Computed values

orthorhombic bismuth niobate, Bi-site Sb, 1/8 substitution by HSE06@PBE → computed widest gap near the Fermi level 4.330 eV, computed gap between filled and empty levels 4.330 eV [measured: undoped BiNbO4 (Pnna): band gap = 3.08 eV (powder, diffuse reflectance)]
palladium(II) selenide(10-10) surface [P63/mmc], 13.3 Å thick layer by DFT-LDA → density of states within about 0.2 eV of the Fermi level 0.537 states/eV per atom
HgSbS3 [P-1], sheet, 1 layer by HSE06@PBE → computed band gap 2.17 eV
HfSi2N4 [I-42d] by DFT (PBE) → computed band gap 3.01 eV
zinc-blende GaAs [F-43m], (110) surface, 10.1 Å film by HSE06 hybrid DFT → ionization potential 5.32 eV [measured: ionisation energy = 5.48 eV (single crystal, (110) face, 1x1 surface)]
pseudocubic cadmium indium selenide by HSE06@PBE → computed widest gap near the Fermi level 1.652 eV, computed gap between filled and empty levels 1.652 eV [measured: band gap = 1.48 eV (α, indirect, optical absorption)]
MoWS2Se2 [Pm] by r²SCAN+D3(BJ) → energy of formation -0.85 eV per atom
MoGeSi(100) surface [I4mm], 11.4 Å thick layer by DFT (PBEsol) → work function 4.77 eV
2H-tungsten ditelluride, neutral Li at an interstitial site, periodic cell with 24 atoms by vdW-DF-C09 → computed widest gap near the Fermi level 0.530 eV, computed gap between filled and empty levels 0.000 eV [measured: WTe2 (1T' monolayer, Pmn21): band gap = 0.06 eV (monolayer, film, ARPES)]
Cu5AgI6 [Pm] by SevenNet-0 (machine-learned potential) → energy of formation -0.28 eV per atom
B2 ScRu [Pm-3m], (110) surface, 4.5 Å film by DFT-LDA (remark: doubtful: it includes the strain energy of another functional's geometry) → surface energy 2.16 J/m²
Pd2LiSb [Fm-3m], neutral Li-on-Pd antisite, periodic cell with 32 atoms by DFT (PBE) → mean outward shift of the defect site's first shell of neighbours 0.030 Å, largest shift of a host atom 0.033 Å